Calculated properties

Crystal & Symmetry & Case & experiment & Theory & Remark & Result \\
\hline
Sc2Co9Ga & P4/mmm, #123 & - & - & GGA-PBEsol & - & D_calc 8.046 g/cm³; ⟨d_NN⟩ 2.516 Å; a-axis length 3.660 Å; cell length c 10.63 Å; average nearest-neighbor distance at the 12-coordinate Co site 2.562 Å \\
ZrP12 & Fm-3m, #225 & - & - & HISS & - & theoretical VBM–CBM gap 0.00 eV \\
SrCdO2 & P4/mmm, #123 & - & - & HSE & - & theoretical smallest valence-to-conduction band gap at the same k-point 1.780 eV \\
CH6N3O4Re & P-1, #2 & - & - & DD-RSH-CAM+SOC & - & photon energy at which the absorption coefficient reaches 10 μm⁻¹ 7.402 eV; R(589 nm) 6.695 %; optical constant n at 589 nm 1.698; absorption index k at 589 nm 0.000; optical constant n at 193 nm 1.986; absorption index k at 193 nm 0.000 \\
Ca2Zn2S3Se & P3m1, #156 & - & - & PET-MAD-S 1.6 (machine-learned potential) & - & E_f -1.46 eV per atom \\
Ti2V2SSe7 & P3m1, #156 & at the lattice parameters of Ti2Mo2SSe7 & - & HSE06+D3(BJ) & - & magnetic moment 0.17 μB/atom \\
Mo2NiCo & P4/mmm, #123 & - & - & vdW-DF-cx & doubtful & E_f -0.01 eV per atom \\
C5H3I2N & Fmm2, #42 & under 2 GPa pressure & - & r2SCAN+D4 & - & theoretical smallest valence-to-conduction band gap at the same k-point 3.489 eV \\
CsRbVF2Br4 & I-4m2, #119 & - & - & r²SCAN & - & magnetic moment 0.11 μB/atom \\
Ti2NbSiGe5 & C2, #5 & under 8 GPa pressure & - & HSE & - & density of electronic states g(E) within roughly 0.2 eV on either side of the Fermi level 0.242 states/eV per atom \\
VSe & P63/mmc, #194 & under biaxial strain of +2% in the (0001) plane & - & HSE & not the ground state & magnetic moment 1.50 μB/atom \\
BaPdS2 & Cmcm, #63 & under biaxial strain of -2% in the (001) plane & - & optB88-vdW & doubtful & hole eff. mass (directional harmonic avg.) 1.240 m_0 \\
Mg2Hf7O16 & R-3, #148 & - & - & r²SCAN & - & D_calc 8.845 g/cm³; ⟨d_NN⟩ 2.038 Å; a-axis length 6.273 Å; cell length c 25.68 Å; average nearest-neighbor distance at the 8-coordinate Mg site 2.459 Å \\
BaZn2Si & Pmmn, #59 & - & - & r²SCAN & - & S-wave velocity of the polycrystalline material 2.394 km s⁻¹; Θ_D (elastic) 280.8 K \\
Mg4In4Sn & Cm, #8 & - & - & GGA-PBEsol & - & theoretical VBM–CBM gap 0.00 eV \\
Gd2S3-type Y2O3 & Pnma, #62 & ε_biax = +1.6% in the (001) plane, all other strains zero & - & GGA-PBEsol & doubtful & hole eff. mass (directional harmonic avg.) 1.285 m_0 \\
Pd2CuIn4 & C2/m, #12 & under 1 GPa pressure & - & PET-MAD-S 1.6 (machine-learned potential) & - & volume 19.6 Å³/atom \\
Sr2SI2 & P-3m1, #164 & - & - & PET-OMat-S+D3(BJ) (machine-learned potential) & - & E_f -2.11 eV per atom \\
Rb4CuAgP2 & C2/m, #12 & C2/m chemical order, 33% hetero-pairs & - & HSE & - & theoretical VBM–CBM gap 1.82 eV \\
Cs2SiF6 & Fm-3m, #225 & ε_biax = +2% in the (111) plane, all other strains zero & - & HSE & - & theoretical smallest valence-to-conduction band gap at the same k-point 8.873 eV; strain energy 1.751 meV per atom; mean in-plane normal stress in the tension-positive convention 0.652 GPa \\
MgHgCd2Te4 & R3m, #160 & - & - & MACE-MPA-0+D3(BJ) (machine-learned potential) & - & shear modulus (VRH average) 11.51 GPa; Young's modulus (Voigt–Reuss–Hill average) 31.41 GPa; elastic tensor component C11 59.74 GPa; elastic tensor component C12 31.77 GPa; elastic tensor component C13 25.85 GPa; elastic tensor component C33 60.34 GPa \\
cubic antiperovskite Ca3GeO & Pm-3m & - & - & r²SCAN & doubtful & median photon energy of the optical transitions 2.334 eV \\
MnP-type VS & - & -0.8% [100] uniaxial strain & - & LDA & - & theoretical VBM–CBM gap 0.00 eV \\
Ba2ZrPbO6 & C2/m, #12 & - & - & r2SCAN+rVV10 & - & electron effective mass m* 0.37 m_0 \\
Pd2CoIn & P4/mmm, #123 & - & - & MS1 & - & density of electronic states g(E) within roughly 0.2 eV on either side of the Fermi level 0.371 states/eV per atom; average band velocity magnitude at E_F 4.932 10⁵ m/s; spin polarization P close to the Fermi level -43.25 %; largest single-site spin moment (m_max) 1.903 Bohr magnetons \\
Pb4Ga4GeS12 & P-421c, #114 & under biaxial strain of +1.2% in the (001) plane & unstrained Pb4Ga4GeS12 (P-421c): band gap 2.35 eV (optical spectrum) & GW (G0W0 from PBE) & - & theoretical VBM–CBM gap 2.98 eV \\
Ga6S2Se2Te5 & C2/m & - & - & rev-vdW-DF2 & - & E_f -0.34 eV per atom \\
Cs2Se5 & C2/m, #12 & - & - & HSE & - & E_f -0.65 eV per atom \\
C2H4Bi4 & Cc & - & - & PET-MAD-S 1.6+D3(BJ) (machine-learned potential) & - & E_f 0.30 eV per atom \\
PbHfO3 & I4/m, #87 & - & PbHfO3 (perovskite, Pbam): band gap 3.4 eV (optical measurement) & r²SCAN & - & theoretical VBM–CBM gap 2.81 eV \\
MnCu5As & P4/mmm & at 20 GPa & - & SCAN+rVV10 & - & density of electronic states g(E) within roughly 0.2 eV on either side of the Fermi level 0.432 states/eV per atom; spin polarization P close to the Fermi level -20.91 %; largest single-site spin moment (m_max) 3.885 Bohr magnetons \\
Sc3SbIn2F14 & Imm2, #44 & - & - & GGA-PBEsol & - & E_f -3.12 eV per atom \\